trigonal PbHgS₂ (space group P3m1, trigonal), on the lattice of PbCdS2 by HSE06@PBE -> theoretical E_g^dir 1.738 eV
tetragonal ordered K₀.₅Na₀.₅GaTe₂ (space group I422, tetragonal), -1% uniaxial strain along [110] by HSE06 -> theoretical E_g^dir 1.312 eV
monoclinic HfPtSe₄ (space group C2/m, monoclinic), +2% biaxial strain in the (100) plane by r²SCAN -> theoretical E_g^dir 0.746 eV
cuprite (cuprous oxide) by vdW-DF-C09 -> theoretical E_g^dir 0.511 eV; vs measured: band gap = 2.06 eV (cuprite)
orthorhombic barium orthosilicate by PBE0@PBE -> theoretical E_g^dir 7.404 eV
rhombohedral Ba₂PCl (space group R-3m, rhombohedral), +4.5% uniaxial strain along [1-100] by HSE06@PBE -> theoretical E_g^dir 1.635 eV
monoclinic ordered Sn₀.₇₅Si₀.₂₅O₂ (space group C2/m, monoclinic) by GLLB-SC -> theoretical E_g^dir 3.045 eV
trigonal ordered Cd₀.₂₅Zn₀.₇₅S₀.₅Se₀.₅ (space group P3m1, trigonal) by HSE06@PBE -> theoretical E_g^dir 1.728 eV
wurtzite GaAs (space group P63mc) by PBEsol+D3(BJ) -> theoretical E_g^dir 0.596 eV; vs measured: GaAs (sphalerite, F-43m): band gap = 1.42 eV (298 K)
tetragonal BaCd₂PAs (space group P4mm, tetragonal) by r²SCAN -> theoretical E_g^dir 0.809 eV
trigonal ordered Cd₀.₂₅Zn₀.₇₅S (space group P3m1, trigonal), -0.75% biaxial strain in the (10-10) plane by HSE06@PBE -> theoretical E_g^dir 2.543 eV; vs measured: Cd0.25Zn0.75S (alloy, P63mc): band gap = 3.2 eV (film, optical absorption)
γ-Si3N4 (space group Fd-3m) by HSE06@PBE -> theoretical E_g^dir 4.766 eV; vs measured: band gap = 5.05 eV
cubic mercuric sulfate (space group F-43m, cubic) by PBE (remark: doubtful) -> theoretical E_g^dir 1.661 eV
2H-CuInO2 (space group P63/mmc) by LDA -> theoretical E_g^dir 0.736 eV
monoclinic ordered In₀.₂₅Ga₀.₅Al₀.₂₅As (space group Cm, monoclinic) by PBEsol -> theoretical E_g^dir 0.161 eV
Mo4SSeTe6 (space group Pm) by HSE06 -> theoretical E_g^dir 1.061 eV
rhombohedral BiAlO₃ (space group R3c, rhombohedral), +1.8% shear strain between [0001] and [1-100] by PBE -> theoretical E_g^dir 2.992 eV
monoclinic ordered MgSn₀.₅Ge₀.₅N₂ (space group Pc, monoclinic), +1% uniaxial strain along [001] by HSE06@PBE -> theoretical E_g^dir 2.976 eV
wurtzite gallium phosphide (space group P6₃mc, hexagonal) by PBE0 -> theoretical E_g^dir 2.780 eV; vs measured: GaP (wurtzite, P63mc): band gap = 2.13 eV (nanostructure, 4 K)
rhombohedral ordered Mg₀.₇₅Zn₀.₂₅O (space group R-3m, rhombohedral) by GW (G0W0 from PBE) -> theoretical E_g^dir 5.866 eV
trigonal YAlN₂ (space group P3m1, trigonal) by PBE0@PBE -> theoretical E_g^dir 4.307 eV
tetragonal Ba₂TiSnO₆ (space group P4/mmm, tetragonal), at 2.5 GPa by r²SCAN -> theoretical E_g^dir 2.501 eV
trigonal ordered Mg₀.₅Zn₀.₅O (space group P3m1, trigonal) by HSEsol -> theoretical E_g^dir 3.430 eV; vs measured: Mg0.5Zn0.5O (alloy, P63mc): band gap = 4.5 eV (film)
tetragonal PbTiO3 (space group P4mm) by HSE06 -> theoretical E_g^dir 3.561 eV